Computed values

As measured, TiSi2 (Fddd) has a = 4.8, b = 8.27, c = 8.55 Å (quoted from Rosenkranz and Frommeyer, on the paper's own axes).
Task: estimate the PBEsol result for C54-titanium disilicide.
Answer: lattice parameter along the a axis 4.758 Å, b lattice parameter 8.170 Å and c 8.512 Å